[r2SCAN+rVV10] Zr2InC MAX phase: elastic constant C33 = 239 GPa, elastic constant C44 = 81.4 GPa, elastic constant C66 = 101 GPa
[HSE06+D3] KAg2SbS3 (P-1, no. 2): lattice constant a = 6.664 Å, lattice constant b = 9.188 Å, lattice constant c = 10.702 Å, cell angle α = 90.23 degrees, cell angle β = 93.16 degrees, cell angle γ = 90.93 degrees
[revTPSS] monoclinic CdSiO3: volume = 13 Å³/atom; vs experimental value: volume 12.62 Å³/atom (293 K, diffraction)
[BEEF-vdW] Ni3Sn4 (C2/m, no. 12): energy of formation = -0.2 eV/atom; vs experimental value: formation enthalpy -168 kJ/mol, or -0.249 eV per atom